Task: estimate the DFT (r2SCAN) result for Cs₂HfTe₃ (space group Cmcm, no. 63).
Answer: average volume per atom 45.5 Å^3/atom

Q: What does DFT-PBEsol give for TiInB (space group P6̄m2, no. 187)?
A: The average volume per atom is 14.6 Å^3/atom.

Task: estimate the hybrid DFT (HSE06) result for KAc₂GaSe₅ (space group I4/mcm, no. 140).
Answer: average volume per atom 29.7 Å^3/atom

Task: estimate the r2SCAN+rVV10 result for Cs₂AuH₂ (space group P4/mnc, no. 128).
Answer: average volume per atom 36.7 Å^3/atom

Measurements on Mn3V2O8 (Cmce) find a volume of 11.96 Å³/atom (153 K, diffraction).
Task: estimate the r2SCAN+U result for orthorhombic Mn₃V₂O₈.
Answer: average volume per atom 11.9 Å^3/atom

Task: estimate the hybrid DFT (HSE06) result for Nd₈(CN₂)₃N₆ (space group P2₁/m, no. 11).
Answer: average volume per atom 17.0 Å^3/atom

Q: What does hybrid DFT (HSE06) give for SrHf(BO₃)₂ (space group R3̄, no. 148)?
A: The average volume per atom is 12.2 Å^3/atom.

Q: What does DFT (r2SCAN) give for K₃NaCaCl₆ (space group R3̄c, no. 167)?
A: The average volume per atom is 28.1 Å^3/atom.

Task: estimate the DFT (r2SCAN) result for BaZnGeO₄ (space group P1, no. 1).
Answer: average volume per atom 15.8 Å^3/atom

Task: estimate the DFT (r2SCAN) result for Ba₂RuO₃ (space group Immm, no. 71).
Answer: average volume per atom 17.6 Å^3/atom

Q: What does r2SCAN+rVV10 give for Cs₂Be₁₇NiHf₁₈Te₁₈ (space group C2, no. 5)?
A: The average volume per atom is 24.8 Å^3/atom.

Q: What does DFT (r2SCAN) give for Cd₂Au₂O₇ (space group Fd3̄m, no. 227)?
A: The average volume per atom is 12.2 Å^3/atom.